DFT results

Calculations on LiLuO$_{2}$ in #166 with HSE06, of the electrons alone, at long wavelengths yield a birefringence of 0.178 and a refractive index of 1.872.
With r2SCAN, of the electrons alone, at long wavelengths, we obtain for Zr$_{3}$Ni$_{3}$Sb$_{4}$ in #220 a birefringence of 0.000 and a refractive index of 5.505.
Calculations on CaGe$_{2}$(BO$_{3}$)$_{2}$ in #148 with HSE06, of the electrons alone, at long wavelengths yield a birefringence of 0.122 and a refractive index of 1.745.
Calculations on MgAl$_{2}$SiP$_{4}$ in #7 with r2SCAN, of the electrons alone, at long wavelengths yield a birefringence of 0.055 and a refractive index of 2.743.
With HSE06, of the electrons alone, at long wavelengths, we obtain for Sr$_{2}$TiTa$_{2}$MoO$_{12}$ in #143 a birefringence of 0.318 and a refractive index of 1.934.
With r2SCAN, of the electrons alone, at long wavelengths, we obtain for NaSbSe$_{2}$ in #227 a birefringence of 0.000 and a refractive index of 3.258.
Calculations on CaMo2O7 in P21 with r2SCANh, of the electrons alone, at long wavelengths yield a birefringence of 0.089 and a refractive index of 1.642.
With HSE06, on the structure from r2SCAN, of the electrons alone, at long wavelengths, we obtain for orthorhombic Gd$_{2}$TiO$_{5}$ a birefringence of 0.021 and a refractive index of 1.988.
Calculations on GeS$_{2}$ in #137 with r2SCAN, of the electrons alone, at long wavelengths yield a birefringence of 0.152 and a refractive index of 2.332. Experimentally, GeS2 (amorphous) has a refractive index of 2.1635 (at 532 nm).
With r2SCANh, of the electrons alone, at long wavelengths, we obtain for CsCdAlP$_{2}$ in #66 a birefringence of 0.567 and a refractive index of 2.469.
With r2SCAN, of the electrons alone, at long wavelengths, we obtain for ordered Ra$_{2}$BaHf$_{2.5}$Ti$_{0.5}$O$_{9}$ in #164 a birefringence of 0.005 and a refractive index of 2.148.
Calculations on LiGaB$_{2}$O$_{5}$ in #46 with r2SCAN, of the electrons alone, at long wavelengths yield a birefringence of 0.060 and a refractive index of 1.766.
With r2SCAN, of the electrons alone, at long wavelengths, we obtain for Pb4MgSeS4 in I4/m a birefringence of 0.059 and a refractive index of 3.376.
Calculations on ZnI$_{3}$ in #5 with r2SCANh, of the electrons alone, at long wavelengths yield a birefringence of 0.597 and a refractive index of 2.038.
With r2SCAN, of the electrons alone, at long wavelengths, we obtain for TeSe$_{4}$ in #9 a birefringence of 1.041 and a refractive index of 3.215.
With r2SCAN, of the electrons alone, at long wavelengths, we obtain for 4H-SiC a birefringence of 0.049 and a refractive index of 2.574. As measured, SiC (P63mc) has a refractive index of 2.712 (4H). As measured, SiC (4-layer polytype, P63mc) has a size of the birefringence of 0.0543 (doped, at 584 nm, interference fringes in a prism).
With r2SCAN, of the electrons alone, at long wavelengths, we obtain for Si$_{5}$As$_{6}$H$_{2}$ in #217 a birefringence of 0.000 and a refractive index of 2.841.
Calculations on GaV$_{3}$O$_{9}$ in #15 with r2SCAN, of the electrons alone, at long wavelengths yield a birefringence of 0.043 and a refractive index of 1.954.
Calculations on LaHfO2N in Pnma with r2SCAN, of the electrons alone, at long wavelengths yield a birefringence of 0.144 and a refractive index of 2.454.
With r2SCANh, of the electrons alone, at long wavelengths, we obtain for λ-Ta$_{2}$O$_{5}$ in #55 a birefringence of 0.303 and a refractive index of 2.236. Experiment gives Ta2O5 (phase not stated) a refractive index of 2.27 (at 488 nm).
With PBE0, of the electrons alone, at long wavelengths, we obtain for AcZrNbO6 in Pna21 a birefringence of 0.084 and a refractive index of 2.093.
With r2SCAN, of the electrons alone, at long wavelengths, we obtain for SrB2O4 in Pbca a birefringence of 0.134 and a refractive index of 1.626. Experiment gives SrB2O4 (Pbcn) a refractive index of 1.66 (powder, at 589 nm, greatest principal value, grain immersion).
With HSE06, of the electrons alone, at long wavelengths, we obtain for MoB$_{2}$O$_{6}$ in #5 a birefringence of 0.165 and a refractive index of 1.463.
Calculations on Cs2TlGe3F9 in P1 with r2SCAN, of the electrons alone, at long wavelengths yield a birefringence of 0.059 and a refractive index of 1.592.